r2SCAN+U run on CrAgF3 (C2/c) finished: formation energy = -2.08 eV/atom
r²SCAN run on Zn3YCsTe5 (R3m) finished: formation energy = -0.98 eV/atom
GGA-PBE run on Ti3Co2Si3 (Cmcm) finished: formation energy = -0.77 eV/atom
r²SCAN run on TaHfRbO5 (C2/m) finished: formation energy = -3.18 eV/atom
r2SCAN+D4 run on P4S6Br6 (R3) finished: formation energy = -0.29 eV/atom
r²SCAN run on Mo4In14Dy3S32 (R3m) finished: formation energy = -0.98 eV/atom
r²SCAN run on hexagonal Laves phase Be2Fe, NSP calculation finished: formation energy = 0.00 eV/atom
r²SCAN run on AlNa2BO4 (Pc) finished: formation energy = -2.57 eV/atom
r2SCAN+U run on FeIr(BO3)2 (R-3) finished: formation energy = -1.94 eV/atom
GGA-PBE run on Pb2MoO5 (C2/m) finished: formation energy = -1.67 eV/atom [lab value: formation enthalpy = -1274 kJ/mol (298.15 K, solution calorimetry)]
r²SCAN run on SrSiF6 (R-3m) finished: formation energy = -3.81 eV/atom
r2SCAN+D4 run on C2O2N2S2 (C2/c) finished: formation energy = -0.16 eV/atom
GGA-PBE run on Pt3Ca2O8 (R-3m) finished: formation energy = -1.19 eV/atom
r²SCAN run on MoMnLiF6 (P-31c) finished: formation energy = -2.83 eV/atom
LDA run on Al2Be3Si5C8 (P3m1) finished: formation energy = -0.21 eV/atom
r²SCAN run on Ni2Th3S2 (R-3m), NSP calculation finished: formation energy = -1.31 eV/atom
HSE06+D3 run on GeH3Cl (Cmc2_1) finished: formation energy = -0.23 eV/atom
r²SCAN run on CuCN (Cmc21), no spin finished: formation energy = 0.43 eV/atom [lab value: CuCN (phase not stated): formation enthalpy = 96.2 kJ/mol, or 0.332 eV/atom (298 K)]
r²SCAN run on BeLiSbF6 (P2_1) finished: formation energy = -2.93 eV/atom
r²SCAN run on FeSI (I212121) finished: formation energy = -0.36 eV/atom
r²SCAN run on CuNaP (P6_3/mmc), NSP calculation finished: formation energy = -0.32 eV/atom
r²SCAN run on beta-Si3N4 (P63/m) finished: formation energy = -1.28 eV/atom [lab value: formation enthalpy = -828 kJ/mol, or -1.226 eV/atom (powder, 298.15 K, fluorine combustion calorimetry)]
r²SCAN run on Bi2Rh5Mg2Lu (R-3m) finished: formation energy = -0.46 eV/atom
HSE run on ZnS2O7 (P1) finished: formation energy = -1.35 eV/atom